DFT results

- orthorhombic BePbF4 (No. 62): DFT (r2SCAN) (remark: doubtful) hole effective mass (harmonic mean over directions) 2.183 m_e
- monoclinic KBiZr2O6 (No. 12), +0.75% biaxial strain in the (010) plane: DFT (PBE) atomic volume 18.9 A^3/atom
- MoTaS4, two-dimensional (2D) nanosheet, on the lattice of MoReS4: DFT (PBE) electronic density of states near the Fermi level (within about 0.2 eV) 0.527 states/eV per atom
- monoclinic zinc metastannate (No. 8): rigid-ion Morse (force field) (remark: without LO-TO splitting) highest phonon wavenumber at q = 0 (without LO–TO splitting) 828 cm^-1
- rhombohedral ordered Cd0.5Hg0.5S (No. 160): BLYP atomic volume 28.2 A^3/atom
- rhombohedral As2Te2S (No. 160): MACE-MPA-0+D3(BJ) (machine-learned potential) E_form -0.04 eV per atom
- ZnSn3O4 (P4mm): revTPSS calculated E_g 0.36 eV
- cubic NaInGeF6 (No. 216): DFT (PBE) (remark: doubtful) conduction-band effective mass 1.19 m_e
- orthorhombic WGeO4 (No. 52), -1% biaxial strain in the (010) plane: DFT (PBE) (remark: doubtful) hole effective mass (harmonic mean over directions) 2.964 m_e
- trigonal ordered Ga0.75Al0.25P (No. 156), +1% uniaxial strain along [0001]: DFT (LDA) conduction-band effective mass 0.28 m_e
- orthorhombic InAl3P2As2 (No. 25), at 1 GPa: HSE06@PBE calculated E_g 1.77 eV
- Ga2TeSe (R3m), -3.6% biaxial strain in the (0001) plane: DFT (r2SCAN) calculated E_g (direct) 1.488 eV [experimental value: GaTe0.5Se0.5 (alloy, monoclinic, C2/m): band gap = 1.8 eV (nanostructure, photoluminescence)]
- trigonal Hf3V2Se8Te2 (No. 156), -0.75% uniaxial strain along [1-100]: DFT (LDA) electronic density of states near the Fermi level (within about 0.4 eV) 0.496 states/eV per atom, DOS spin polarization near E_F 53.27 %, maximum atom-resolved spin moment 1.395 μB
- tetragonal ScTaVCo (No. 99), on the lattice of ScTaMnCo: DFT (PBE) magnetic moment 0.28 μB/atom
- Sr3GaNbO7 (I4mm): MACE-MPA-0 (machine-learned potential) lowest optical phonon frequency at Γ (imaginary shown as negative) 61.41 cm^-1
- orthorhombic TaMo3S8 (No. 44), -0.75% biaxial strain in the (010) plane: DFT (LDA) electronic density of states near the Fermi level (within about 0.4 eV) 0.277 states/eV per atom
- rhombohedral ordered Cd0.5Zn0.5Te (No. 160): DFT (PBEsol) lowest optical phonon frequency at Γ (imaginary shown as negative) 33.50 cm^-1
- SnO (Fm-3m): rSCAN (remark: doubtful: it includes the strain energy of another functional's geometry) E_form -0.79 eV per atom [experimental value: SnO (P4/nmm): formation enthalpy = -68.4 kcal/mol (single crystal, 298 K)]
- tetragonal PbSrTi2O6 (No. 123), at 5 GPa: DFT (r2SCAN) a 5.507 Å, cell length c 3.896 Å, ρ_calc 6.839 g/cm³, mean nearest-neighbor separation 2.107 Å, d_min(Sr–first shell) 2.739 Å, longest Sr bond length in the first coordination shell 2.753 Å
- rhombohedral Ba3ZnMnO6 (No. 167): PBE+U calculated E_g sampled on the k-grid (possibly larger than the full-zone gap, set to 0 when less than 0.1 eV) 2.24 eV
- BePS3, sheet: hybrid DFT (HSE06) EA 3.56 eV
- monoclinic InAlGa2S6 (No. 8): MACE-MPA-0 (machine-learned potential) lowest optical phonon frequency at Γ (imaginary shown as negative) 27.98 cm^-1
- Pt3Zn3In2 (Pmm2): DFT (PBEsol) ρ_calc 13.07 g/cm³, mean nearest-neighbor separation 2.672 Å, a 4.242 Å, unit-cell edge length b 5.708 Å, mean first-shell distance ⟨R⟩ for the In site 2.864 Å
- rhombohedral InGa2AlO6 (No. 146): MACE-MPA-0+D3(BJ) (machine-learned potential) lowest optical phonon frequency at Γ (imaginary shown as negative) 146.2 cm^-1
- In7P6As (Cm): PBE0 calculated E_g (direct) 1.887 eV
- alpha-quartz SiO2 (P3221), -1.2% uniaxial strain along [0001]: DFT (PBEsol) atomic volume 12.8 A^3/atom [experimental value: unstrained SiO2 (P3221): volume = 12.55 Å³/atom (diffraction)]
- orthorhombic HfZr2NbN4 (No. 65): DFT (PBEsol) a 6.366 Å, unit-cell edge length b 8.993 Å, cell length c 3.174 Å, ρ_calc 9.318 g/cm³, mean nearest-neighbor separation 2.233 Å
- rhombohedral Cs2SnBr3I3 (No. 160): DFT (r2SCAN) atomic volume 42.1 A^3/atom
- AgPd2Sn (F-43m): DFT (PBE) E_form -0.26 eV per atom
- orthorhombic ordered WGe0.2Si1.8 (No. 42), -1.6% uniaxial strain along [010]: DFT (PBE) a 4.593 Å, unit-cell edge length b 22.56 Å, cell length c 7.930 Å, ρ_calc 10.06 g/cm³, mean nearest-neighbor separation 2.596 Å, d_min(W–first shell) 2.581 Å
- hexagonal Zn5C2Te (No. 189): MACE-MPA-0+D3(BJ) (machine-learned potential) VRH shear modulus G 20.10 GPa, E_VRH 54.33 GPa, elastic constant C11 81.14 GPa, elastic constant C12 46.39 GPa, elastic constant C13 25.51 GPa, elastic constant C33 220.9 GPa
- rhombohedral ordered CaS0.5Se0.5 (No. 166): DFT (PBEsol) calculated E_g (direct) 2.714 eV